r2SCAN0 gives NaCaNdF6 in P3 an average volume per atom of 13 Å³/atom.
r2SCAN+rVV10 gives monoclinic Mn3AlAs3 in Cm an average volume per atom of 19 Å³/atom.
r2SCAN gives BaHgO2 in I4/mcm an average volume per atom of 19 Å³/atom. Measurements on BaHgO2 (P6322) find a volume of 20.59 Å³/atom (diffraction).
r2SCAN+rVV10 gives monoclinic Ga3S7 in Cc an average volume per atom of 23 Å³/atom.